Calculated properties

| crystal | symmetry | case | experiment | functional | remark | mean atomic volume [Å³/atom] |
|---|---|---|---|---|---|---|
| germanium disulphide | I-42d, #122 | +1.5% biaxial strain parallel to (001) | unstrained GeS2 (I-42d): volume 22.88 Å³/atom (diffraction) | LDA | doubtful: it relaxed to a cell whose proportions differ from the given one's by over 8% | 22.0 |
| Cr2InGaO8 (chromium indium gallium oxide) | Imm2, #44 | - | - | PBEsol | - | 10.3 |
| Ca-Zn-Al compound Ca2ZnAl6 | C2/m, #12 | - | - | LDA | - | 19.1 |
| Ni2C (nickel carbide) | Pnnm, #58 | - | - | r²SCAN+rVV10 | - | 9.3 |
| In2Al5P3As4 | R3m | -1.5% uniaxial strain along [0001] | - | PBEsol | - | 23.0 |
| thortveitite-type indium digermanate | C2/m, #12 | +1% biaxial strain parallel to (001) | unstrained In2Ge2O7 (C2/m): volume 12.54 Å³/atom (diffraction) | vdW-DF | - | 14.3 |
| GeSi2 | P-3m1, #164 | - | - | SCAN+rVV10 | - | 20.6 |
| Al5P2AsSb2 | I-4m2 | - | - | PBEsol | - | 24.1 |